Simulation summary

GAM gives CdHg2Zn2Se5 [R3m, rhombohedral] (R3m ordering, 12% unlike pairs) (remark: doubtful: the gap is so narrow that the bands may be crossed or inverted) a calculated band gap of 0.10 eV. r2SCAN predicts that TaCo [P4/nmm, tetragonal] has a density of 13.66 g/cm³, a mean distance to the nearest neighbour of 2.598 Å, a lattice constant a of 3.083 Å, a lattice constant c of 6.135 Å and a mean distance from the Co site to its 14 nearest neighbours of 2.804 Å. PBEsol gives CaPb3 [Pm-3m] (-3% biaxial strain in the (001) plane, other dimensions held) a mean distance to the nearest neighbour of 3.338 Å, a shortest distance from Pb to its first shell of neighbours of 3.338 Å and a longest distance from Pb to its first shell of neighbours of 3.390 Å. MACE-MPA-0 (machine-learned potential) gives Ti2InTe4 [P2/m, monoclinic] a lowest optical phonon at the zone centre (negative if imaginary) of 22.41 cm⁻¹. optB88-vdW gives C7H4BrNS [P21, monoclinic] an electron effective mass of 2.64 m_e. In experiments on CaCuO2 (P4/mmm), the bulk modulus is 96 GPa. PBEsol predicts that CaCuO2 [Cmmm, orthorhombic] has a bulk modulus of 127 GPa. LDA gives Ta2Fe3Ni [R-3m] (spins 120° order) a density of states within about 0.2 eV of the Fermi level of 1.844 states/eV per atom. LDA predicts that CoPtRh3Al3 [P4mm] has a volume of 12.7 Å³/atom. HSE06 gives PbBeZn2S4 [P3m1] a calculated band gap of 1.06 eV. r2SCAN predicts that TaCoCu4 [F-43m, cubic] has a density of states within about 0.2 eV of the Fermi level of 0.367 states/eV per atom, a shear modulus (Hill average) of 77.90 GPa, a Young's modulus (Hill average) of 207.5 GPa, an elastic constant C11 of 331.8 GPa, an elastic constant C12 of 142.9 GPa and an elastic constant C44 of 68.48 GPa. TM predicts that ScZr2Rh4Zn [R-3m, rhombohedral] has a calculated band gap of 0.00 eV. WC gives ScBr2I [P63/mmc, hexagonal] a density of states within about 0.2 eV of the Fermi level of 0.760 states/eV per atom. r2SCAN predicts that Nb2Co2GeGa [Pmc21] has a density of states within about 0.4 eV of the Fermi level of 0.650 states/eV per atom. SevenNet-l3i5 (machine-learned potential) predicts that Pb4Nb2O9 [P63/m, hexagonal] has a formation energy of -1.80 eV/atom. LDA gives MgZrNi4 [F-43m, cubic] a formation energy of -0.46 eV/atom. PBEsol+U gives HoFe3Cu2 [P6/mmm, hexagonal] a magnetic moment of 1.62 μB/atom.